When Li2CdSiO4 (P-42m, No. 111) is calculated with r²SCAN, the K0 is 93 GPa. We ran r2SCAN+rVV10 on Na2Ti5O8N2 (Cm, No. 8) and found that its K0 is 79 GPa. When FeB-type YNi is calculated with GGA-PBE, the K0 is 78 GPa. When KIrTe2 (R-3m, No. 166) is calculated with r²SCAN, the K0 is 49 GPa. When AcPaO4 (R-3m, No. 166) is calculated with r²SCAN, the K0 is 179 GPa. We ran r²SCAN on LaTi(BO3)2 (P-1, No. 2) and found that its K0 is 148 GPa. We ran r2SCAN+U on CoAlO3 (R32, No. 155) (spin-unpolarized) and found that its K0 is 265 GPa. When CuScS2 (P3m1, No. 156) is calculated with GGA-PBE, the K0 is 85 GPa. We ran r²SCAN on OsB (P-6m2) (no spin) and found that its K0 is 374 GPa. Experiment gives OsB (P-6m2) a bulk modulus of 431 GPa (powder). When La2Pt2AsP (P-3m1, No. 164) is calculated with r²SCAN, the K0 is 116 GPa. We ran r2SCAN+rVV10 on RbBeAs (P63/mmc) and found that its K0 is 43 GPa. When CoCu3In2 (P63/mmc, No. 194) is calculated with r²SCAN, the K0 is 114 GPa.